Simulation summary

Task: estimate the rev-vdW-DF2+SOC result for Heusler Co2MnGe (under uniaxial strain of -0.8% in the [111] direction).
Answer: DOS near EF (about ±0.2 eV) 0.311 states/eV per atom, largest on-site spin moment 2.995 μB and maximum absolute site-resolved orbital moment m_orb 0.029 μB
Experiment gives unstrained Co2MnGe (Fm-3m) an ordered moment of 3.25 μB (for Mn, XMCD).

Task: estimate the SG4 result for nickel digermanide (NiGe2) (Pnnm) (lattice parameters set to PtGe2 values).
Answer: DOS near EF (about ±0.2 eV) 0.482 states/eV per atom

Task: estimate the DFT (r2SCAN) result for AgYMg2 (F-43m).
Answer: DOS near EF (about ±0.2 eV) 0.531 states/eV per atom, Fermi-surface average of vF 4.684 10⁵ m/s, polycrystalline shear modulus in the Voigt-Reuss-Hill approximation 26.19 GPa, VRH Young's modulus 67.87 GPa, C11 74.76 GPa and C12 45.70 GPa

Q: What does TPSS give for YPd2Ge2 (I4/mmm) (+0.5% uniaxial strain along [100])?
A: The DOS near EF (about ±0.2 eV) is 0.506 states/eV per atom.